Benchmark for LuFe2O4 (C2/m)

Bulk modulus: calculated: r²SCAN+U 168 GPa | experiment: 132 GPa (powder, 298 K, synchrotron XRD in a diamond anvil cell)